Computed values

formula & space group & case & method & remark & result & experiment \\
\hline
Au3 Pd4 & Immm, no. 71 & - & EAM (force field) & - & cell volume per atom 15.7 Å^3/atom & - \\
BiTeCl & P63mc & sheet, 2 layers & HSE06@PBE & - & calculated min. direct gap 1.760 eV & BiTeCl (P63mc): band gap = 0.77 eV (an absorption edge that doping may raise slightly, at 5 K, by infrared transmission, on thin flakes) \\
Au2 Ge2 La1 & I4/mmm, no. 139 & substitutional Cd impurity at the Au site (Cd_Au), 1 out of 10 & r2SCAN & - & DOS near EF (about ±0.4 eV) 0.260 states/eV per atom & - \\
Au2 In3 Pt1 Y3(10-10) & P-62m, no. 189 & 13.3 Å thick & LDA & doubtful & DOS near EF (about ±0.2 eV) 0.750 states/eV per atom & - \\
Au4 Ge1 Sr5(110) & P4/mmm, no. 123 & 10.6 Å thick & r²SCAN+SOC & doubtful: it includes the strain energy of another functional's geometry & specific surface energy 0.59 J/m² & - \\
hafnium nitride(11-20) & P63/mmc, no. 194 & 7.9 Å thick & r²SCAN+SOC & - & DOS near EF (about ±0.2 eV) 0.284 states/eV per atom & - \\
Ag1 Al3 Sc4 & Pmmm, no. 47 & neutral Al on the Sc site (Al_Sc) (next to 8 Al), 32-atom host supercell & HSE06 & - & DOS near EF (about ±0.4 eV) 0.474 states/eV per atom & - \\
Sr2Bi2O2S3 & C2/m & (010) surface, 7.9 Å film & HISS & - & calculated min. direct gap 3.300 eV & - \\
Nb1 Rh3 Ti2 & P4/mmm, no. 123 & neutral Rh vacancy defect (Vac_Rh) (14-fold site), supercell size: 24 atoms, reference: pure elements & r²SCAN+SOC & doubtful: it includes the strain energy of another functional's geometry & energy of formation 2.23 eV & - \\
Rh2 Sn3(11-20) & P63/mmc, no. 194 & 6.3 Å thick & r²SCAN+D3(BJ)-ATM & - & specific surface energy 1.33 J/m² & - \\
Cu4 Ge2 Mn3 & P-62m, no. 189 & - & HISS & - & calculated VBM–CBM gap 0.00 eV & - \\
ordered GaSe0.5S0.5 & R3m, no. 160 & atomically thin sheet, 2-layer-thick film & rev-vdW-DF2 & - & hole eff. mass (directional harmonic avg.) 2.893 m_0 & - \\
Mg2BrI3 & Pm & sheet, 2 layers & HSEsol & - & EA 2.48 eV & - \\
Cs4IrO4 & C2/m & - & PBEsol & - & unit-cell edge length a 10.33 Å; b 6.639 Å; c 6.662 Å; density 6.065 g cm⁻³; mean NN distance 2.370 Å; lattice angle β of the conventional cell 109.2 ° & b = 6.716, c = 6.604 Å (single crystal, X-ray diffraction, on the paper's own axes) \\
Sc3P2 & Pnma & (010) surface, 5.6 Å film & PBEsol & - & specific surface energy 1.80 J/m² & - \\
Bi1 Ca4 I1 Te2 & I4/mmm, no. 139 & - & r2SCAN & doubtful & electron band mass 0.36 m_0 & - \\
ordered Hf0.5Zr0.5B2(11-20) & P6/mmm, no. 191 & 9.4 Å thick & WC & doubtful: it includes the strain energy of another functional's geometry & specific surface energy 3.86 J/m² & - \\
Ba3 Bi1 O1 & R-3m, no. 166 & substitutional Si impurity at the Bi site (Si_Bi), 1 out of 7 & HSE06 & - & DOS near EF (about ±0.4 eV) 0.441 states/eV per atom & - \\
Mg1 Te4 Y2(010) & C2/m, no. 12 & 6.4 Å thick & LDA & - & valence band maximum below the vacuum level 5.29 eV & - \\
Ca2 Ir1 La2 & P2/m, no. 10 & - & r²SCAN+SOC & - & DOS near EF (about ±0.4 eV) 0.882 states/eV per atom & - \\
CdHg2ZnS4 & P3m1 & - & MACE-MPA-0 (machine-learned potential) & - & heat of formation -0.40 eV/atom & - \\
ordered Mg0.8Zn0.2In & P-1, no. 2 & - & r2SCAN & - & heat of formation -0.08 eV/atom & - \\
Al1 Ba1 Ge1 Zn2(100) & I4mm, no. 107 & 6.7 Å thick & HSE06 & - & vacuum work function 3.43 eV & - \\
Bi1 Ge1 Te3 & P-31m, no. 162 & - & HSE06+D3(BJ) & - & calculated VBM–CBM gap 0.81 eV & - \\
Au8 Cu2 Mn1 & C2/m, no. 12 & - & HSE06 & - & DOS near EF (about ±0.4 eV) 0.239 states/eV per atom; spin polarization P close to the Fermi level -2.30 %; largest atomic spin magnetic moment 4.493 Bohr magnetons & - \\
NbRh2Pt & P4/mmm & V substituting for Nb, 1 in 8 & r²SCAN+SOC & - & DOS near EF (about ±0.4 eV) 0.621 states/eV per atom & - \\
Mo2 Nb1 V5 & I4/mmm, no. 139 & neutral Nb vacancy defect (Va_Nb), supercell size: 32 atoms, reference: pure elements & HSE06 & doubtful: it includes the strain energy of another functional's geometry & energy of formation 2.77 eV & - \\
Mg3La3AuIn2 & P-62m & - & r2SCAN & - & heat of formation -0.59 eV/atom & - \\
calcium fluoride & P42/mnm, no. 136 & - & PBE0 & - & second-order elastic constant C44 26.63 GPa; Hill-averaged Poisson ratio 0.335 & CaF2 (Fm-3m): Poisson's ratio = 0.283 (polycrystal, 298 K, Hill average computed from single-crystal elastic constants) \\
Ga7 Ni3 & Im-3m, no. 229 & substitutional Fe impurity at the Ni site (Fe_Ni), 1 out of 12 & r2SCAN & - & unit-cell edge length a 8.367 Å; mean dopant–neighbour distance over the 9 closest atoms 2.431 Å; change in average atomic volume 0.289 % & - \\
Pb1 S5 Se1 Sn5 & P1, no. 1 & - & r2SCAN & doubtful: it relaxed to a cell whose proportions differ from the given one's by over 8% & hole eff. mass (directional harmonic avg.) 0.435 m_0; enthalpy of mixing ΔH_mix from the C2/m end members PbSn5Se6 and PbSn5S6 -8.137 meV per atom & - \\
Al1 Nb5(010) & Cmmm, no. 65 & 13.6 Å thick & HSEsol & doubtful: it includes the strain energy of another functional's geometry & specific surface energy 2.80 J/m² & - \\